crystal; space group; system; theory; remark; result; lab value
monoclinic Cs₆InAs₃; P2₁/m; -; r2SCAN; -; atomic volume 41 Å^3/atom; volume = 39.83 Å³/atom (diffraction)
orthorhombic Sc₇Ge₂Te₂; Imm2; -; r2SCAN; -; "theoretical density 4.81 g/cm^3; energy relative to competing phases 41 meV atom⁻¹; cohesive energy 4.59 eV atom⁻¹; density of states at the Fermi level 0.57 per eV per atom"; -
monoclinic SrAlSiN₃; P2₁; -; the study of doping limits (r2SCAN, against HSE06's band edges); -; "CBM energy minus n-type Fermi-level pinning energy 1.53 eV; p-type pinning level E_pin − E_VBM 0.81 eV; larger of the doping-limit offsets EC − E_lim(n) and E_lim(p) − EV 1.53 eV"; -
tetragonal dimanganese arsenide; P4/nmm; -; r2SCAN; -; atomic volume 16 Å^3/atom; volume = 14.86 Å³/atom (diffraction)
hexagonal BaPd₂Au₃(101̄1) slab; P6/mmm; -; RPA, on RPBE's structures; -; E_ads^RPA(OH) -0.44 eV; -
tetragonal Ag₂MgO₄; I4₁/amd; -; r2SCAN+U+rVV10; -; E_form -0.9 eV atom⁻¹; -
rhombohedral Sr₃SeO₆; R3̄; -; r2SCAN; -; atomic volume 14 Å^3/atom; -
Sc4Bi3Te; Cmmm; (201) surface; PBEsol; -; E_vac − EF 3.9 eV; -
beta-yttrium disilicate(110) slab; -; -; the study of adsorption in HSE06+D4 (starting from r2SCAN's structures); -; hydrogen adsorption energy E_ads at the HSE06-D4 level 1.838 eV; -
monoclinic ordered MgSn₀.₉₃₇₅Si₀.₀₆₂₅AsP; C2; -; HSEsol; -; E_form -0.4 eV atom⁻¹; -
LaVO3; Pnma; -; r2SCAN+U+rVV10; -; "elastic shear modulus 47 GPa; Young's modulus E 131 GPa"; -
Ti4CO; Imma; -; r2SCAN; the magnetic order is undecided; "largest atom-resolved magnetic moment 0.12 Bohr magnetons; magnetization 0.12 T; spin polarization ratio at the Fermi energy (absolute value) 2 %; lowest energy among non-FM spin configurations, referenced to FM 3 meV per magnetic atom"; -
triclinic Ni₂Rh₁₃; P1̄; -; r2SCAN; -; "theoretical density 11.71 g/cm^3; energy relative to competing phases 156 meV atom⁻¹; cohesive energy 5.18 eV atom⁻¹; density of states at the Fermi level 1.52 per eV per atom"; -
hexagonal Ta₂V₃Ge; P6₃/mmc; -; r2SCAN+rVV10; -; "equilibrium crystal shape (ECS) elongation 1.13; flatness of the equilibrium crystal shape 1; area fraction of the dominant facet family in the Wulff shape 29 %; Wulff-averaged surface energy 2.881 J/m^2; formation energy at a particle size of 5 nm 0.028 eV atom⁻¹; sphericity Ψ of the equilibrium particle shape 0.98"; -
trigonal Ca₂Au₆Sb(101̄0) slab; P3̄; -; r2SCAN; -; surface energy σ 0.7 J/m^2; -
monoclinic Co₁₅GaB₁₆(021) slab; Cm; no spin; r2SCAN; -; surface energy σ 1.9 J/m^2; -